Calculated properties

Ag2HgSiSe2Te2 in Pm | PBEsol | cell volume per atom 27.6 Å³/atom
Ba₂GdMoO₆ in P-1, triclinic | PBE+U | maximum atom-resolved spin moment 6.830 Bohr magnetons
HfZrTaNbSn₂ in Aem2, orthorhombic | HSE06 (remark: doubtful: it includes the strain energy of another functional's geometry) | heat of formation -0.42 eV per atom
C₂₂H₁₄N₂ in P2₁/c, monoclinic, P = 3 GPa | rVV10 | cell volume per atom 8.1 Å³/atom [measured: C22H14N2 (P21/c) at ambient pressure: volume 9.59 Å³/atom (293 K, diffraction)]
Y₃Sc₃AsTe₅ in Cm, monoclinic | rVV10 | theoretical VBM–CBM gap 0.00 eV
Sn₂HfCl₈ in C2/m, monoclinic | rev-vdW-DF2 | theoretical VBM–CBM gap 2.90 eV
CoNi₄Au₃ in Cmmm, orthorhombic | r²SCAN | net magnetic moment μ 0.57 Bohr magnetons per atom
C₁₄H₄Br₆N₄ in P-1, triclinic | LDA (remark: doubtful) | effective mass of electrons 4.69 m_e
Fe₈Al₂Si in C2/m, monoclinic, opposite spins on successive (010) layers | PBEsol | electronic density of states near the Fermi level (within about 0.4 eV) 1.185 states/eV per atom | maximum atom-resolved spin moment 1.747 Bohr magnetons | E − E_FM (reference started ferromagnetic) 102.4 meV per Fe atom
PtPd2Tl in P4/mmm | HSE06 (remark: doubtful: it includes the strain energy of another functional's geometry) | heat of formation -0.30 eV per atom
Nb₇Ni in R-3m, rhombohedral, +0.5% uniaxial strain parallel to [11-20] | r²SCAN | electronic density of states near the Fermi level (within about 0.4 eV) 0.941 states/eV per atom | E(ε) − E(0) 0.166 meV/atom | applied uniaxial stress (σ > 0 for tension) 0.656 GPa
Ti₂Mn₂Ir₂GaSi in C222, orthorhombic, ferromagnetic alignment | SOGGA11 | theoretical VBM–CBM gap 0.00 eV